First-principles data

AlB2N3 (P63mc), at 8 GPa
functional: PET-OMAD-S (machine-learned potential)
volume: 7 Å³/atom

Pb2MgSnTe4 (R3m), +2% biaxial strain in the (11-20) plane
functional: PBEsol
volume: 32 Å³/atom

AuK4Cl3 (No. 221)
functional: PBEsol
volume: 32 Å³/atom

Ti4PAsBiSb (P2/m), +3% biaxial strain in the (001) plane
functional: HISS+SOC
volume: 19 Å³/atom

GaNi2Mg (No. 194)
functional: PET-OMat-S (machine-learned potential)
volume: 14 Å³/atom

SnZn4SiO8 (No. 82)
functional: PBEsol
volume: 12 Å³/atom

KGeP (No. 156)
functional: vdW-DF3-opt1
volume: 25 Å³/atom

lithium fluorosulfonate (No. 12), +1.5% biaxial strain in the (001) plane
functional: rVV10
volume: 13 Å³/atom
measured: unstrained LiSO3F (C2/m): volume 13.50 Å³/atom (diffraction)

AlGa2CdLa (No. 119)
functional: PBEsol
volume: 21 Å³/atom

Sc2Cu3Zn (P-3m1)
functional: PBEsol
volume: 15 Å³/atom

LaNbO4 (Cmc21)
functional: PBEsol
volume: 13 Å³/atom
measured: LaNbO4 (C2/c): volume 13.85 Å³/atom (diffraction)

Zn3Cd3S2Se4 (No. 156), -0.8% uniaxial strain along [1-100]
functional: r2SCAN
volume: 25 Å³/atom